Calculated properties

GGA-PBE run on cubic La₂TiVS₆ (space group Fm3̄m) (remark: doubtful: it includes the strain energy of another functional's geometry) finished: formation energy per atom = -1.51 eV atom⁻¹
GGA-PBEsol run on monoclinic Mo₂CoS₄ (space group C2/m), (001)-plane biaxial strain: +1.5% finished: mean atomic volume = 14.8 A^3/atom [lab value: unstrained Mo2CoS4 (C2/m): volume 15.82 Å³/atom (diffraction)]
GGA-PBE run on vanadium pentoxide, 2D sheet, uniaxially strained by -1.5% along a shortest lattice vector finished: in-plane strain perpendicular to the loading direction = 1.378 %
GGA-PBEsol run on tetragonal ordered Zr₀.₅Hf₀.₅O₂ (space group I4̄m2) finished: calculated min. direct gap = 4.252 eV